DFT results

DFT-r2SCAN gives the strontium bismuth hafnium oxide SrBi2HfO6 [No. 146] (external pressure of 4 GPa) a lowest q = 0 optical phonon frequency ν_opt (minus sign if imaginary) of 79.34 1/cm, an average high-frequency dielectric constant of 5.216, a polarization-averaged long-wavelength refractive index of 2.284 and a birefringence Δn (n_e − n_o) of -0.081.
DFT-PBEsol predicts that the platinum nickel silicide PtNiSi [No. 129] has a bulk resistivity at room temperature of 10.1 μΩ·cm. In the lab, PtNiSi (P-62m) shows a resistivity of 273 μΩ cm (polycrystal, 300 K, four-probe).
DFT-r2SCAN predicts that TlInCd2F4Cl2 [No. 107] (external pressure of 1 GPa) (remark: without LO-TO splitting) has a highest Γ-point phonon frequency of 423 1/cm.
DFT-r2SCAN gives TlPbTeCl [R3m] a formation energy per atom of -0.79 eV/atom.
DFT (LDA) gives Sr3AsIBr2 [No. 123] (remark: without LO-TO splitting) a highest Γ-point phonon frequency of 170 1/cm.
DFT-PBEsol gives the Ta-W-Mo-Al compound TaW3Mo3Al [No. 146] (cell parameters taken from TaNb3Mo3Al) a phonon-limited basal-plane resistivity at 300 K of 57.23 μΩ·cm, a ρ_c (phonon-limited, 300 K) of 57.23 μΩ·cm, a λ_ep of 0.925 and an electron mean free path λ (300 K) of 2.129 nm.
r2SCAN+SOC predicts that MgSc2Pd3 [P4/mmm] has a computed energy gap of 0.00 eV.
DFT-HSE06 predicts that Ba2PdH4 [I4/mmm] has a compression modulus of 31 GPa.